{"compound": "CaCdYZn", "space_group": "No. 99", "method": "SOGGA", "calculated E_g [eV]": 0.0}
{"compound": "BiSAt", "space_group": "No. 11", "method": "BEEF-vdW", "mean atomic volume [Å3/atom]": 41}
{"compound": "TiTaIr2", "space_group": "No. 6", "system": "at the lattice parameters of ZrTaIr2", "method": "r2SCAN+SOC", "density of electronic states g(E) within roughly 0.2 eV on either side of the Fermi level [states/eV per atom]": 0.660, "⟨v_F⟩ [10⁵ m/s]": 3.197}
{"compound": "LaBrI2", "space_group": "No. 11", "method": "DFT-PBEsol", "m_e* [m₀]": 2.16}
{"compound": "Al3PAsSb", "space_group": "No. 8", "method": "vdW-DF-cx", "calculated E_g [eV]": 0.7}
{"compound": "tetradymite (Bi2Te2S)", "space_group": "R-3m", "system": "+3.6% shear strain between [11-20] and [0001]", "method": "r2SCAN+rVV10", "wavenumber of the lowest-lying optical phonon at the Brillouin zone centre (negative if imaginary) [1/cm]": 34.80}
{"compound": "ZrHgSe2", "space_group": "No. 166", "method": "PET-OMAD-S (machine-learned potential)", "isotropic shear modulus μ (Hill approximation) [GPa]": 14.96, "Young's modulus E in the Hill approximation [GPa]": 37.19, "second-order elastic constant C11 [GPa]": 71.63, "second-order elastic constant C12 [GPa]": 15.43, "second-order elastic constant C13 [GPa]": 8.19, "second-order elastic constant C33 [GPa]": 30.48}
{"compound": "Ge7S5SeTe", "space_group": "R3m", "method": "DFT-PBEsol", "second-order elastic constant C33 [GPa]": 56.84, "second-order elastic constant C44 [GPa]": 43.64, "Poisson's ratio from the Hill-averaged bulk and shear moduli": 0.229, "longitudinal wave velocity of the polycrystalline aggregate [km s⁻¹]": 4.341, "v_t (polycrystal) [km s⁻¹]": 2.575, "Debye temperature Θ_D from the average sound velocity [K]": 309.6}
{"compound": "RuPt2", "space_group": "No. 164", "method": "optB88-vdW", "density of electronic states g(E) within roughly 0.2 eV on either side of the Fermi level [states/eV per atom]": 1.368, "⟨v_F⟩ [10⁵ m/s]": 3.964, "ħω_p (directional average) [eV]": 7.143, "Drude plasma frequency for light polarized in the basal plane [eV]": 7.577, "ħω_p,c [eV]": 6.184, "ρ × λ (directional average) [10⁻¹⁶ Ω m²]": 5.136}
{"compound": "InB3N4", "space_group": "No. 215", "system": "pressurized to 6 GPa", "method": "PET-OMat-S (machine-learned potential)", "directionally averaged lattice thermal conductivity κ_L at room temperature [W/m·K]": 12.04, "mean phonon thermal conductivity κ_ph at room temperature, excluding phonon-isotope scattering [W/m·K]": 12.13}
{"compound": "CuInSSe", "space_group": "I212121", "system": "-2.25% uniaxial strain along [001], other dimensions held", "method": "DFT-PBEsol", "elastic strain energy [meV atom⁻¹]": 3.218, "uniaxial tensile stress (negative in compression) [GPa]": -2.077}
{"compound": "SrAgSCl", "space_group": "No. 129", "method": "DFT (r2SCAN)", "ΔH_f [eV atom⁻¹]": -1.6}
{"compound": "CoB (cobalt monoboride)", "space_group": "No. 63", "system": "under +1.12% shear between [010] and [100]", "method": "SCAN+rVV10", "density of electronic states g(E) within roughly 0.2 eV on either side of the Fermi level [states/eV per atom]": 0.313, "⟨v_F⟩ [10⁵ m/s]": 3.355, "elastic strain energy [meV atom⁻¹]": 0.377, "shear stress [GPa]": 1.779}
{"compound": "LaHf2Ga2", "space_group": "No. 139", "method": "MS-PBEl", "ΔH_f [eV atom⁻¹]": -0.4}
{"compound": "beta-molybdenum monoboride", "system": "ε_biax = +1.2% in the (100) plane", "method": "hybrid DFT (HSE06)", "mean atomic volume [Å3/atom]": 10, "experimental value": "unstrained MoB (I41/amd): volume = 10.23 Å³/atom (diffraction)"}
{"compound": "AgPF4", "space_group": "P4/mmm", "method": "TPSSh", "calculated smallest direct gap [eV]": 2.429}
{"compound": "Li2Al2SSe3", "space_group": "No. 5", "method": "PET-OMAD-S (machine-learned potential)", "isotropic shear modulus μ (Hill approximation) [GPa]": 17.86, "Young's modulus E in the Hill approximation [GPa]": 46.66, "Poisson's ratio from the Hill-averaged bulk and shear moduli": 0.306, "longitudinal wave velocity of the polycrystalline aggregate [km s⁻¹]": 4.486, "v_t (polycrystal) [km s⁻¹]": 2.371, "Debye temperature Θ_D from the average sound velocity [K]": 281.6}
{"compound": "Bi2AsS", "space_group": "No. 166", "method": "DFT-PBEsol", "mean atomic volume [Å3/atom]": 25}
{"compound": "BaCd4La", "space_group": "No. 216", "method": "HSE12", "density of electronic states g(E) within roughly 0.2 eV on either side of the Fermi level [states/eV per atom]": 0.557}
{"compound": "Cd5ZnSe2Te4", "space_group": "No. 156", "method": "DFT-PBEsol", "second-order elastic constant C33 [GPa]": 76.31, "second-order elastic constant C44 [GPa]": 13.48, "Poisson's ratio from the Hill-averaged bulk and shear moduli": 0.346, "longitudinal wave velocity of the polycrystalline aggregate [km s⁻¹]": 3.386, "v_t (polycrystal) [km s⁻¹]": 1.643, "Debye temperature Θ_D from the average sound velocity [K]": 174.9}
{"compound": "AuSn2", "space_group": "No. 58", "system": "ε_biax = +1.5% in the (010) plane", "method": "DFT (r2SCAN)", "remark": "without LO-TO splitting", "top zone-centre optical mode [1/cm]": 162}
{"compound": "CdHg3Te4", "space_group": "No. 160", "method": "DFT-PBEsol", "ΔH_f [eV atom⁻¹]": -0.2}
{"compound": "CsNbO3 (cesium niobate)", "space_group": "No. 99", "system": "at the lattice parameters of TlNbO3", "method": "hybrid DFT (HSE06)", "calculated E_g [eV]": 3.2}
{"compound": "Sn2Pb3Se2Te3", "space_group": "R3m", "system": "-1.6% uniaxial strain along [1-100]", "method": "DFT-PBEsol", "wavenumber of the lowest-lying optical phonon at the Brillouin zone centre (negative if imaginary) [1/cm]": 34.00}
{"compound": "IrCuAl2", "space_group": "No. 67", "method": "DFT (LDA)", "mean atomic volume [Å3/atom]": 13}
{"compound": "Y6BiO12", "space_group": "No. 148", "method": "DFT (r2SCAN)", "cell parameter a [Å]": 9.911, "unit-cell edge length c [Å]": 9.341, "crystallographic density D_x [g/cm^3]": 5.858, "nearest-neighbor distance averaged over all atoms [Å]": 2.176}
{"compound": "SiC (silicon carbide)", "space_group": "No. 65", "system": "pressurized to 3 GPa", "method": "GFN1-xTB (tight binding)", "remark": "without LO-TO splitting", "top zone-centre optical mode [1/cm]": 1311, "experimental value": "SiC (3C (zinc blende), F-43m) at ambient pressure: highest zone-centre phonon = 797.5 cm⁻¹ (292 K, FTIR reflectance)"}
{"compound": "A15 Nb3Ga", "space_group": "No. 223", "method": "rSCAN", "mean atomic volume [Å3/atom]": 17, "experimental value": "volume = 17.21 Å³/atom (diffraction)"}
{"compound": "InGa3BBi5", "space_group": "No. 160", "system": "at the lattice parameters of InGa3BSb5", "method": "hybrid DFT (HSE06)", "calculated E_g [eV]": 0.0}
{"compound": "Li2InGaTe4", "space_group": "I-4", "system": "at 8 GPa", "method": "r2SCANh", "calculated smallest direct gap [eV]": 2.936}
{"compound": "NaAu3ZrSe4", "space_group": "No. 215", "method": "DFT-PBEsol", "longitudinal wave velocity of the polycrystalline aggregate [km s⁻¹]": 2.929, "v_t (polycrystal) [km s⁻¹]": 1.296, "Debye temperature Θ_D from the average sound velocity [K]": 146.8}
{"compound": "Ba2GaVO6", "space_group": "No. 225", "method": "mBJ", "m_e* [m₀]": 2.39}